DFT results

formula; symmetry; system; experiment; method; remark; result
TaNbZnNi; P4mm, no. 99; -; -; PET-OMat-S (machine-learned potential); -; volume 15 Å³ per atom
SrHgF4; P4/mmm, no. 123; in the unit cell of CaHgF4; -; HSE06 hybrid DFT; -; "strong optical absorption onset E_onset at 10 μm⁻¹ 6.295 eV; reflectance R at λ = 589 nm 4.627 %; real refractive index (589 nm) 1.548; extinction coefficient at 589 nm 0.000; real refractive index (193 nm) 1.775; extinction coefficient at 193 nm 0.172"
Ga2Ge; C2/m; -; -; HSE06 hybrid DFT; doubtful: the cells may differ in a second way, such as a distortion that only some of them made, so their differences needn't come from the stated change; "electronic density of states near the Fermi level (within about 0.2 eV) 0.357 states/eV per atom; average vF 13.16 10⁵ m/s"
MgTi4AlC2; P-6m2, no. 187; -; -; DFT (PBEsol); without LO-TO splitting; top zone-centre optical mode 656 1/cm
Ti4Al3; I4/mmm, no. 139; -; -; r2SCAN meta-GGA; -; "phonon resistivity ρph perpendicular to c at T = 300 K 70.48 μΩ·cm; c-axis electron-phonon resistivity at 300 K 90.39 μΩ·cm; electron-phonon coupling parameter 0.939; electronic MFP λe (T = 300 K) 1.959 nm"
NaLa2TaO6; P21/c, no. 14; -1.6% biaxial strain parallel to (010); -; HSE12s+SOC; -; volume 14 Å³ per atom
PtB (platinum monoboride); Cmcm, no. 63; -; PtB (hexagonal, P63/mmc): density = 17.25 g/cm³ (theoretical density from lattice); r2SCAN meta-GGA; -; "density 15.81 g/cc; mean nearest-neighbour distance 1.994 Å; a 3.530 Å; lattice parameter b 7.530 Å; c 3.255 Å; Pt-site bond length averaged over the 7 nearest neighbours 2.437 Å"
ScAgSSe; Cm, no. 8; -3% biaxial strain parallel to (010); -; MACE-MPA-0 (machine-learned potential); without LO-TO splitting; top zone-centre optical mode 285 1/cm
δ′-dititanium nitride; -; -1% biaxial strain parallel to (001); unstrained Ti2N (I41/amd): volume = 12.58 Å³/atom (diffraction); PET-OMat-S (machine-learned potential); -; volume 13 Å³ per atom
RbK4CuO2Se; P4/mmm; -; -; r²SCAN+D4; -; "lowest zone-center optical phonon frequency (negative if imaginary) 58.62 1/cm; direction-averaged optical dielectric constant 3.095; orientationally averaged refractive index in the long-wavelength limit 1.759"
Au7Si; Fm-3m; -; -; TM; -; electronic density of states near the Fermi level (within about 0.2 eV) 0.286 states/eV per atom
Mg2Ta2O7; C2/m, no. 12; -; -; HSE06 hybrid DFT; -; B0 113 GPa
In4GaP4Sb; Imm2, no. 44; P = 1.5 GPa; -; PET-MAD-S 1.6 (machine-learned potential); -; lowest zone-center optical phonon frequency (negative if imaginary) 35.79 1/cm
In2GaAl3Sb6; C222; -; -; DFT (PBEsol); -; ΔHf -0.1 eV per atom
Na2GeMoN4; I-4, no. 82; -; -; r2SCAN meta-GGA; -; calculated band-gap energy 2.1 eV
SrSe2; I4/mmm, no. 139; -; -; RPA@r²SCAN; doubtful: it includes the strain energy of another functional's geometry; ΔHf -1.4 eV per atom